[PBE] Sn2Ge2SeTe3 in Cm, +1.5% uniaxial strain along [001], other dimensions held: E_strained − E_unstrained = 0.699 meV per atom, uniaxial stress (tension positive) = 0.553 GPa
[rev-vdW-DF2] TiMoSeTe3 in P3m1, -3% uniaxial strain along [11-20] (remark: doubtful): density of electronic states g(E) within roughly 0.2 eV on either side of the Fermi level = 0.329 states/eV per atom
[PBEsol] Cs2 Mn1 S2 in No. 72, +1.5% strain applied along the [001] axis: net magnetic moment μ = 1.0 Bohr magnetons per atom
[r²SCAN] rocksalt rubidium iodide: hole eff. mass (directional harmonic avg.) = 1.215 m_0, melting point = 811.8 K; vs observed: melting point = 642 °C (phase diagram study)
[PBEsol] Dy1 Fe1 Pd4 in No. 187: volume per atom = 17 Å3/atom
[PBE] fcc aluminium: density of electronic states g(E) within roughly 0.2 eV on either side of the Fermi level = 0.401 states/eV per atom, avg. Fermi velocity v_F = 14.29 10⁵ m/s, G_Hill = 27.32 GPa, polycrystalline Young's modulus (Hill) = 73.54 GPa, Poisson's ratio (Voigt–Reuss–Hill average) = 0.346, isotropic aggregate V_P = 6.516 km/s; vs observed: shear modulus = 26 GPa (fcc), Young's modulus = 70 GPa (bulk), Poisson's ratio = 0.33 (>99.5% pure), longitudinal speed of sound = 6.42 km/s (polycrystal, 295 K)
[PBE] gamma-TiAl in P4/mmm, +1.2% biaxial strain in the (100) plane: computed bandgap energy = 0.0 eV; vs observed: unstrained TiAl (phase not stated): band gap = 0 eV (metallic, no gap)
[RPBE] IrAl2 in P4/mmm (remark: without LO-TO splitting): highest phonon wavenumber at q = 0 (without LO–TO splitting) = 360 cm-1
[PBE] Ge1 O7 Sn1 Y2 in No. 8: compression modulus = 101 GPa
[rSCAN] Mn8 Si1 Zr3 in No. 156, moments aligned ferromagnetically: density of electronic states g(E) within roughly 0.4 eV on either side of the Fermi level = 0.878 states/eV per atom, spin polarization P close to the Fermi level = 17.46 %, maximum atom-resolved spin moment = 2.065 Bohr magnetons
[PET-OMat-S (machine-learned potential)] Cr3 Ge1 Na3 O8 in No. 10: volume per atom = 11 Å3/atom
[PBE] HfTiO4 (hafnium titanate) in No. 109, biaxial ε_∥ = +1.5%, (001) plane: hole eff. mass (directional harmonic avg.) = 3.287 m_0
[PBEsol] Ge1 Pd1 Pt1 Si1 in No. 11, biaxial ε_∥ = +1%, (100) plane: computed bandgap energy = 0.0 eV
[PBEsol] Pb2 S1 Te1 in No. 123: volume per atom = 30 Å3/atom
[r²SCAN] CoSi (cobalt monosilicide) in No. 225: density of electronic states g(E) within roughly 0.2 eV on either side of the Fermi level = 0.661 states/eV per atom, avg. Fermi velocity v_F = 4.850 10⁵ m/s
[PBEsol+D4] hexagonal trisodium antimonide in No. 194: volume per atom = 28 Å3/atom; vs observed: volume = 29.48 Å³/atom (diffraction)
[PBEsol] Li1 Na3 S4 Zn2 in No. 44, P = 10 GPa: hole eff. mass (directional harmonic avg.) = 0.624 m_0
[PBE0@PBE] Bi1 Sb5 Se3 Te6, ultrathin sheet, +1.5% uniaxial strain along the shortest lattice vector: computed bandgap energy = 1.4 eV
[LDA] Mn1 Ni1 S1 Se1 in No. 26: formation energy per atom = -0.4 eV/atom
[r²SCAN] Pb3C2Ge in P3m1, at 3 GPa: computed bandgap energy = 0.0 eV
[LAK] Pb3SeO6 in Cmcm (remark: doubtful: it includes the strain energy of another functional's geometry): formation energy per atom = -1.2 eV/atom
[PET-MAD-S 1.6 (machine-learned potential)] Ga1 In1 Sb2 in No. 156 (remark: without LO-TO splitting): highest phonon wavenumber at q = 0 (without LO–TO splitting) = 204 cm-1
[HSE06@PBE] LiPF6 (lithium hexafluorophosphate) in No. 148, (0001)-plane biaxial strain: +3%, cell clamped out of plane: computed E_g (direct) = 9.871 eV
[PBE] trigonal tellurium (remark: doubtful): compression modulus = 24 GPa; vs observed: bulk modulus = 23 GPa (measurement temperature between 1 and 300 K)